At the PBEsol level, WC-type vanadium nitride (+2% uniaxial strain parallel to [1$\bar{1}$00]) shows a unit-cell edge length a of 2.750 Å, a length of lattice vector c of 2.617 Å, a mass density of 6.374 g cm⁻³, a mean nearest-neighbour (NN) spacing of 2.044 Å, a shortest V–neighbor distance in the first coordination shell of 2.044 Å and a longest V–X distance (X = first-shell neighbor) of 2.061 Å. As measured, unstrained VN (cubic, Fm-3m) has a density of 6.04 g/cm³.
According to PBE, Zr$_{2}$NSe in No. 123 has an average volume per atom of 17 Å³ per atom.
According to LAK, TaZrHf$_{2}$Si$_{4}$ in No. 25 (remark: doubtful: it includes the strain energy of another functional's geometry) has an E$_{f}$ of -0.3 eV per atom.
At the PBE level, Ti$_{2}$NiMnO$_{6}$ in No. 146 (remark: not the ground state) shows a highest spin magnetic moment among all atomic sites of 4.194 μB.
According to GW (G₀W₀@PBE), ordered LiCl$_{0.5}$Br$_{0.5}$ in No. 166 (strained +1.5% in shear between [1$\bar{1}$00] and [0001]) has a theoretical min. direct gap of 7.346 eV.
According to SevenNet-0 (machine-learned potential), NbTaK$_{2}$S$_{6}$ in No. 123 has an E$_{f}$ of -0.9 eV per atom.
According to LDA, TlSe-type In$_{0.5}$Ga$_{0.5}$Se in No. 140 (remark: doubtful: it includes the strain energy of another functional's geometry) has an energy difference ΔE with respect to the P$\bar{6}$m2 phase of 38.07 meV per atom.
According to r2SCAN, Ag$_{2}$RbCsF$_{6}$ in No. 97 has an average volume per atom of 17 Å³ per atom.
At the PBEsol level, In3GaAl2Sb6 in P3m1 (remark: without LO-TO splitting) shows a highest optical phonon frequency at Γ of 311 cm^-1.
According to LDA, CuK$_{5}$Sb$_{2}$ in No. 166 ((0001) in-plane biaxial strain of +2.4%, no out-of-plane cell relaxation) (remark: doubtful) has a hole eff. mass (directional harmonic avg.) of 0.983 mₑ.
According to PBEsol, GaInLa in No. 187 (at the lattice parameters of LaHgGa) has a mean nearest-neighbour (NN) spacing of 2.907 Å and an average distance from the In site to its 3 nearest neighbors of 2.703 Å.
According to PBEsol, Co$_{2}$RhTa in No. 123 has a Debye temperature (elastic) of 483.4 K.
According to PBE, AlB2-type TiB2 in P6/mmm (at 4 GPa) (remark: without LO-TO splitting) has a highest optical phonon frequency at Γ of 898 cm^-1.
At the PBE+U level, SbNi$_{3}$F$_{12}$ in No. 229 shows a highest spin magnetic moment among all atomic sites of 1.730 μB.
According to LAK, a sheet of BiSb5Se9 has a conduction band minimum below the vacuum level of 4.5 eV.
At the PBE level, Zn$_{4}$Mn$_{3}$Fe in No. 123 ((001) in-plane biaxial strain of +3%, no out-of-plane cell relaxation) shows a total magnetic moment per atom of 1.4 μB per atom.
According to PBEsol, GaBPSb in Pmm2 has an E$_{f}$ of 0.1 eV per atom.
At the PBE level, SnAl$_{3}$Mg$_{10}$ in No. 8 shows an E$_{f}$ of 0.0 eV per atom.
At the PBE level, Zn$_{3}$S$_{2}$Se in No. 156 ((11$\bar{2}$0)-plane biaxial strain: -1.2%) shows a lowest optical-branch frequency at the BZ center (negative for an imaginary mode) of 51.98 cm^-1, an ε$_{∞}$ (isotropic average) of 6.370 and a static refractive index n(0) averaged over directions of 2.524.
According to PBE, HfSiC$_{2}$ in No. 156 (remark: without LO-TO splitting) has a highest optical phonon frequency at Γ of 840 cm^-1.
According to MS2, Sr$_{2}$SbNbO$_{6}$ in No. 123 (remark: doubtful: it includes the strain energy of another functional's geometry) has an E$_{f}$ of -2.5 eV per atom.
At the LDA level, In₄TeSeS₂ in P3m1 (ordered, space group P3m1, 12% unlike pairs) (remark: doubtful: it includes the strain energy of another functional's geometry) shows a ΔE relative to the P3m1 ordered structure (25% unlike pairs) of -0.641 meV per atom.
According to LDA, rock-salt gallium nitride has an average volume per atom of 9 Å³ per atom. Measurements on GaN (P63mc) find a volume of 11.52 Å³/atom (diffraction).
According to rev-vdW-DF2, Ge$_{2}$As$_{2}$Te$_{5}$ in No. 164 ((0001)-plane biaxial strain: -1%) has an energy relative to the unstrained structure of 1.506 meV per atom and an average in-plane normal stress (+ tensile, − compressive) of -0.904 GPa.
At the Stillinger-Weber (force field) level, HgCdSSe in No. 160 (at 4 gigapascals) shows a lowest optical-branch frequency at the BZ center (negative for an imaginary mode) of 68.99 cm^-1.
At the PBE+U level, V$_{2}$NbSr$_{3}$O$_{9}$ in No. 1 shows an E$_{f}$ of -3.0 eV per atom.
According to MACE-MPA-0 (machine-learned potential), GaAlO3 in Cm (+1.5% biaxial strain in the (100) plane, other dimensions held) has an energy relative to the unstrained structure of 5.501 meV per atom and an average in-plane normal stress (+ tensile, − compressive) of 5.558 GPa.
According to GW (G₀W₀@PBE), ordered AlP$_{0.5}$Sb$_{0.5}$ in No. 160 has a theoretical min. direct gap of 1.198 eV.
At the PBE level, MnVC2 in P-6m2 shows a theoretical energy band gap of 0.0 eV.
According to SevenNet-l3i5 (machine-learned potential), MnHfBa₂O₆ in P4/mmm, No. 123 (remark: not the ground state) has an elastic stiffness c44 of 90.59 GPa.
At the LDA level, silver in No. 191 shows a mean density of states in a window of roughly ±0.2 eV centred on E$_{F}$ of 0.263 states/eV per atom and an average Fermi velocity of 12.97 10⁵ m/s.
At the PBEsol level, NiCoRu in No. 11 ((100)-plane biaxial strain: +1%) shows a unit-cell edge length a of 4.317 Å, a length of lattice vector b of 2.581 Å, a length of lattice vector c of 6.234 Å, a mass density of 10.46 g cm⁻³, a mean nearest-neighbour (NN) spacing of 2.486 Å and a shortest Co–neighbor distance in the first coordination shell of 2.484 Å.